Calculated properties

With r²SCAN+rVV10, we obtain for ordered Ge0.5Si0.5C [P-6m2] (+1% axial strain in the [11-20] direction) a volume per atom of 15.2 Å³/atom.
With BEEF-vdW, we obtain for Ca4SnAs [P4/mmm] a volume per atom of 32.8 Å³/atom.
With DFT (PBEsol), we obtain for ZnCdS2 [Pmc21] a volume per atom of 21.8 Å³/atom.
With DFT (r2SCAN), we obtain for ordered NiIn0.25Al0.75 [P4/mmm] a volume per atom of 12.6 Å³/atom.
With PET-MAD-S 1.6+D3(BJ) (machine-learned potential), we obtain for ZnAlBiTe [Cm] a volume per atom of 30.1 Å³/atom.
With rVV10, we obtain for CS2 [Cmce] (under an applied pressure of 1.5 GPa) a volume per atom of 22.1 Å³/atom.
As measured, TaIr3 (Pm-3m) at ambient pressure has a volume of 14.67 Å³/atom (diffraction). With HISS, we obtain for L12 TaIr3 [Pm-3m] (under an applied pressure of 6 GPa) a volume per atom of 14.3 Å³/atom.
Calculations on intermetallic LaZnAl [Ima2] with MACE-MPA-0 (machine-learned potential) yield a volume per atom of 23.3 Å³/atom.
Calculations on CoNiAgIr [Pmm2] (+0.5% uniaxial strain along [010]) with hybrid DFT (HSE06) yield a volume per atom of 14.4 Å³/atom.
Measurements on ZrB2 (P6/mmm) find a volume of 10.18 Å³/atom (diffraction). Calculations on AlB2-type ZrB2 with SCAN yield a volume per atom of 10.2 Å³/atom.
With PET-OMat-S+D3(BJ) (machine-learned potential), we obtain for the cesium mercury telluride Cs2HgTe [Fm-3m] a volume per atom of 44.1 Å³/atom.
With DFT (PBEsol), we obtain for ordered Cd0.8Zn0.2S0.4Te0.6 [R3m] a volume per atom of 28.9 Å³/atom.